Computed values

Within r²SCAN, MgCu2-type BaPt2 is found to have a bulk modulus of 113 GPa.

Within GGA-PBE, trigonal MgCu2N2 [P-3m1, #164] is found to have a bulk modulus of 120 GPa.

trigonal SnSSe [P-3m1, #164] was studied in PBE+D3(BJ), where its bulk modulus equals 35 GPa.

Hf2TiWSi8 [C222] was studied in PET-OMAD-S (machine-learned potential), where its bulk modulus equals 153 GPa.

Within GGA-PBEsol, monoclinic Ga4Al2P3Sb3 [Pm, #6] is found to have a bulk modulus of 64 GPa.

tetragonal TiSF2 [P4/mmm, #123] was studied in PET-OMAD-S (machine-learned potential), where its bulk modulus equals 98 GPa.

Within GGA-PBEsol, ZrSi3O8 [Cmmm] is found to have a bulk modulus of 259 GPa.

Within MACE-MPA-0 (machine-learned potential), orthorhombic Fe3C2 [Pnma, #62] is found to have a bulk modulus of 159 GPa.

cubic Laves phase ZrMn2 was studied in SevenNet-0 (machine-learned potential), where its bulk modulus equals 173 GPa. As measured, ZrMn2 (P63/mmc) has a bulk modulus of 150 GPa (powder, high-pressure X-ray diffraction).

Within GGA-PBEsol, cubic ordered Na0.5Li0.5TaO3 [Fm-3m, #225] is found to have a bulk modulus of 209 GPa.

cubic CuBr [F-43m, #216] (fixed CuCl cell) was studied in PET-OMat-S (machine-learned potential), where its bulk modulus equals 96 GPa. When unstrained CuBr (F-43m) is measured, the bulk modulus is 38.7 GPa.

Within r²SCAN, Ir is found to have a bulk modulus of 365 GPa. Measurements on it find a bulk modulus of 360 GPa (fcc, powder, 298 K, XRD compression EoS fit).

Within PET-MAD-S 1.6 (machine-learned potential), monoclinic PbSi11 [Cm, #8] is found to have a bulk modulus of 78 GPa.

Within GGA-PBE, trigonal CaInAs [P3m1, #156] is found to have a bulk modulus of 36 GPa.

monoclinic Mo12Pt2AgAl [P2/m, #10] was studied in EAM (force field), where its bulk modulus equals 234 GPa.

Sn2SiGe3N8 [Cm] was studied in PET-OMAD-S (machine-learned potential), where its bulk modulus equals 210 GPa.